DFT results

With PBE, we obtain for a Zr-on-La substitution in hexagonal La2O3 (P-3m1, trigonal) (1 out of 12) (remark: doubtful) a substitution energy of 2.16 eV.
With PBE, we obtain for a Mn-on-Ta substitution in C3Nb4Ta2 (P-3m1, trigonal) (25% Mn substitution) (remark: doubtful) a net spin moment of the cell of 0.936 μB and a largest spin moment on one atom of 1.184 μB.
With PBE+D3(BJ), we obtain for a 2D sheet of 2H ε-GaSe (1-layer-thick film) an ionization energy of 5.83 eV. Experimentally, GaSe (P-6m2) has an ionisation energy of 5.4 eV (ultraviolet photoemission in ultrahigh vacuum).
Calculations on a Cu-on-Cd substitution in CdMg3S4 (R3m, rhombohedral) (1-in-4 doping, with -1.5% equibiaxial strain parallel to (111)) with PBEsol+D3 yield a calculated widest gap near the Fermi level of 2.385 eV and a calculated gap between filled and empty levels of 0.000 eV.
With LAK, we obtain for a neutral Na monovacancy (6-fold site) in AlNa3P2 (C2/c, monoclinic) (24-atom supercell, referenced to the pure elements) (remark: doubtful: it includes the strain energy of another functional's geometry) a defect formation energy of 1.93 eV.
Calculations on a neutral Se monovacancy (site 2 of 6) in HfS2Se6Zr3 (Pm, monoclinic) (24-atom supercell, referenced to the pure elements) with PBE+D3(BJ) (remark: doubtful) yield a defect formation energy of 3.39 eV.
With PBE, we obtain for the GaInSb2 (11-20) surface (P3m1, trigonal) (thickness t = 4.5 Å) (remark: doubtful: it includes the strain energy of another functional's geometry) a surface energy of 0.28 J/m2.
With r2SCAN, we obtain for the AlN4Sc3 (010) surface (C2/m, monoclinic) (thickness t = 6.2 Å) (remark: doubtful: the cells may differ in a second way, such as a distortion that only some of them made, so their differences needn't come from the stated change) a mean distance to the nearest neighbour of 1.980 Å.